Calculated properties

| Crystal | Space group | System | Method | Remark | Result | observed |
|---|---|---|---|---|---|---|
| NbMoS4 | P-6m2 | neutral interstitial hydrogen, 24-atom supercell | DFT-LDA | - | density of states within about 0.4 eV of the Fermi level 0.269 states/eV per atom | - |
| Ga2AlN3 | Cm | magnesium-on-aluminum substitution (site 2 of 2), x_Mg = 16.7% | GGA-PBEsol | - | theoretical widest gap near the Fermi level 2.472 eV; theoretical gap between filled and empty levels 0.000 eV | Ga2AlN3 (alloy, P63mc): band gap 4.09 eV (film, photoluminescence peak) |
| alpha-SnO | P4/nmm | - | MACE-MPA-0 (machine-learned potential) | doubtful: it includes the strain energy of another functional's geometry | energy of formation -1.41 eV per atom | formation enthalpy -286 kJ/mol (tetragonal) |
| Au | I4/mmm | (001) surface, 5.7 Å film | GGA-PBEsol | - | surface energy 1.40 J/m² | Au (fcc, Fm-3m): mean surface energy 1.4 J/m² |
| SrPbF4 | R-3m | (11-20)-oriented surface, film thickness 8.3 Å | RPBE+D3 | - | electron affinity 1.12 eV | - |
| Sn3GeO8 | Cmmm | neutral Sn vacancy (site 1 of 2), 24-atom cell | GGA-PBEsol | - | net spin moment of the cell 3.996 μB; largest spin moment on one atom 0.469 μB | - |
| Y2ScNbO7 | Cm | (010) surface, 4.8 Å film | GGA-PBE | - | surface energy 1.22 J/m² | - |
| NaAg2 | Fd-3m | neutral vacant sodium site, Na-rich limit, 24-atom supercell | PET-MAD-S 1.6 (machine-learned potential) | - | defect formation energy 1.16 eV | - |
| Hf3InN4 | Pm-3m | - | GGA-PBE | - | density of states within about 0.4 eV of the Fermi level 0.288 states/eV per atom | - |
| Ta2Si | I4/mcm | (101) surface, 9.7 Å film | GGA-PBE | - | work function 4.11 eV | - |
| SnPbGe2 | P3m1 | (11-20)-oriented surface, film thickness 8.9 Å | PBE+D3 | - | electron affinity 4.30 eV | - |
| ZrO2 | Pnma | (010)-oriented surface, film thickness 8.0 Å | GGA-PBEsol | - | surface energy 0.61 J/m² | ZrO2 (amorphous): mean surface energy 0.7 J/m² (surface enthalpy, derived from experimental data) |